HSE06@PBE gives tetragonal Bi2O2Se in I4/mmm a calculated band gap Eg of 1.20 eV. DFT-PBE gives rhombohedral Pb2SSe in R-3m (+4.5% [0001] uniaxial strain) a mean strain normal to the load axis of -1.427 %. DFT (LDA) predicts that trigonal SnReS2Se2 in P3m1 (-3% (0001) biaxial strain, out-of-plane dimension fixed) has a density of states within about 0.4 eV of the Fermi energy of 0.533 states/eV per atom. DFT (LDA) gives monoclinic RuNiSi2 in P2_1 (-0.8% equibiaxial strain in (100)) a lowest optical-branch frequency at the BZ center (negative for an imaginary mode) of 142.6 cm-1. optB88-vdW gives WHf2SiO8 in P3m1 (at 2 GPa) a cell volume per atom of 24.9 Å^3/atom. rev-vdW-DF2 predicts that tetragonal Fe2PCl in P4mm (+1% [110] uniaxial strain) has a net spin moment of 1.07 μB per atom. DFT-PBE predicts that rhombohedral YAlO3 in R-3c (+2% (0001) biaxial strain, out-of-plane dimension fixed) has an average nearest-neighbor distance of 2.003 Å, a smallest first-neighbour distance of yttrium of 2.269 Å and a longest Y–neighbour distance in the first coordination sphere of 2.269 Å. rev-vdW-DF2 gives monoclinic Zr3S2Se2Te2 in C2/m a formation enthalpy of -1.31 eV per atom. PET-OMAD-S (machine-learned potential) gives orthorhombic PtPdSi2 in Pmn2_1 (-1.5% [100] uniaxial strain) a cell volume per atom of 14.7 Å^3/atom. DFT (LDA) gives monoclinic WFe2B3 in C2/m a density of states within about 0.4 eV of the Fermi energy of 0.809 states/eV per atom, a spin polarization P close to the Fermi level of -22.03 % and a maximum atom-resolved spin moment of 0.978 Bohr magnetons. r2SCAN+D3(BJ) gives InGa2Sb3 in I-4m2 (remark: doubtful: the gap is so narrow that the bands may be inverted) a conduction-band effective mass of 0.02 mₑ. DFT-PBEsol predicts that cubic Be2Ge in Fm-3m (+2.25% equibiaxial strain in (110)) has a density of states within about 0.2 eV of the Fermi energy of 0.101 states/eV per atom, an elastic strain energy of 8.297 meV atom⁻¹ and an average in-plane stress (tensile positive) of 4.647 GPa. DFT (LDA) gives monoclinic W2SeTe3 in Pm (remark: doubtful: it includes the strain energy of another functional's geometry) a formation enthalpy of -0.16 eV per atom. DFT-PBEsol predicts that hexagonal WMoN2 in P6_3/mmc has a cell volume per atom of 9.9 Å^3/atom. DFT-PBEsol gives triclinic Ag2PbP2O7 in P-1 (-1% [100] uniaxial strain) a lattice parameter a of 5.230 Å, a lattice parameter b of 6.812 Å, a c-axis length of 10.29 Å, a ρ of 6.054 g/cc, an average nearest-neighbor distance of 1.729 Å and a smallest first-neighbour distance of oxygen of 1.513 Å. When Ag2PbP2O7 (P-1) is measured, a = 5.502, b = 7.008, c = 10.018 Å (diffraction, on the paper's own axes). LAK gives rhombohedral Mg2LaPd9 in R-3m (lattice parameters set to Mg2LaNi9 values) a density of states within about 0.4 eV of the Fermi energy of 0.488 states/eV per atom. PET-OMat-S (machine-learned potential) predicts that TiO2(B) in C2/m (-0.8% equibiaxial strain in (001)) has an elastic strain energy of 1.665 meV atom⁻¹ and an average in-plane stress (tensile positive) of -2.752 GPa. DFT-PBEsol gives SiSe2 in P3121 (+0.5% biaxial strain in the (0001) plane) an elastic strain energy of 0.079 meV atom⁻¹ and an average in-plane stress (tensile positive) of 0.300 GPa. DFT-PBE gives tetragonal Mg2SSe in P-4m2 (-2% equibiaxial strain in (001)) a cell volume per atom of 25.1 Å^3/atom. DFT-PBE gives CdZnS2 in P3m1 a lowest optical-branch frequency at the BZ center (negative for an imaginary mode) of 53.12 cm-1. DFT (LDA) predicts that rhombohedral CrFeCl3Br3 in R3 has a conduction-band effective mass of 2.71 mₑ. DFT-PBEsol gives tetragonal LuFe2Pb2 in I4/mmm a net spin moment of 0.97 μB per atom. DFT-PBE predicts that t-ZrO2 (+0.5% [110] uniaxial strain) has an elastic strain energy of 0.339 meV atom⁻¹ and an axial stress under uniaxial loading (tensile positive) of 1.917 GPa. vdW-DF2 gives Si a Hill-averaged shear modulus GH of 60.78 GPa, an isotropic Young's modulus in the Voigt–Reuss–Hill (VRH) scheme of 142.8 GPa, a stiffness matrix element C44 of 72.80 GPa, a speed of sound (shear waves, polycrystal) of 5.328 km s⁻¹ and a Debye temperature from elastic wave velocities of 625.4 K. In the lab, Si (Fd-3m) shows a shear modulus of 66.6 GPa (isotropic aggregate from single-crystal elastic constants), a Young's modulus of 160 GPa (diamond), a C44 of 79.6 GPa (diamond, single crystal, pure), a transverse speed of sound of 5.39 km/s (single crystal) and a Debye temperature of 645 K (single crystal, 280 K).